First-principles data

r²SCAN+rVV10 predicts that tetragonal Gd₂SnS₄ (I4̄2d) has a volume of 21.7 Å³/atom.

r²SCAN+rVV10 predicts that monoclinic RbPd₂As₂ (C2/m) has a magnetic moment of 0.00 μB/atom.

r²SCAN+rVV10 gives RbNbOCl4 (C2) a formation energy of -2.12 eV/atom.

r²SCAN+rVV10 predicts that cubic Sc₃AlCl₃ (Pm3̄m) has a density of 2.96 g/cm³, an energy above competing phases of 131 meV/atom, a cohesive energy of 4.39 eV/atom and a states at Fermi level of 0.19 per eV per atom.

PBE gives Cs2GeI4 (Cmcm) an electron effective mass of 0.20 m_e.

PBEsol gives hexagonal Hf₂CTe (P6₃/mmc) a phonon-limited resistivity at 300 K along the best direction of 12.29 μΩ cm, a ratio of the highest to the lowest resistivity by direction of 1.32 and a resistivity at 300 K of a square wire 8 nm wide of 37.8 μΩ cm.

r²SCAN predicts that monoclinic ordered Mg₀.₂Zn₀.₈Ag (C2/m) has a formation energy of -0.06 eV/atom.

r²SCAN gives rhombohedral Li₂CuH (R3̄m) a formation energy of -0.17 eV/atom.

r²SCAN+rVV10 gives rhombohedral K₃WO₃F₃ (R3) a largest Brillouin figure n⁷p²/ρv of 80.8 10⁻⁹ m² s/kg, a change of the mean refractive index with pressure of 10.12 10⁻³ per GPa, a largest stress-optic coefficient of 4.16 per TPa and a largest acousto-optic figure of merit for longitudinal sound of 4.70 10⁻¹⁵ s³/kg.

r²SCAN predicts that orthorhombic CaGeN₂ (Pna2₁) has a volume of 13.6 Å³/atom.

a constant relaxation time in r²SCAN predicts that BeP2N4 (I-4) (temperature: 300, doping: 19) has a Seebeck coefficient with 10¹⁹ electrons per cm³ at 300 K from the bands alone of -193 μV/K and a Seebeck coefficient with 10¹⁹ holes per cm³ at 300 K from the bands alone of 561 μV/K.

r²SCAN predicts that TiNbSe4 (P2/m) has a volume of 23.1 Å³/atom.

In the lab, ZnAs2 (P21/c) shows a formation enthalpy of -73.61 kJ/mol (emf of a molten-salt cell). r²SCAN+rVV10 predicts that tetragonal zinc diarsenide (I4₁22) has a formation energy of -0.13 eV/atom.

r²SCAN gives tetragonal NaPd₂H₂ (I4/mmm) a formation energy of -0.16 eV/atom.

r²SCAN+rVV10 with independent particles and r²SCAN+rVV10's gap, where absorption reaches 1 per μm predicts that trigonal InSiTe₃ (P3̄1m) (remark: by direct transitions alone, 0.65 eV above the indirect gap) has a photon energy at which absorption reaches 1 per μm of 1.30 eV.

r²SCAN gives Cs2LiGaF6 (R3m) a calculated band gap of 6.98 eV.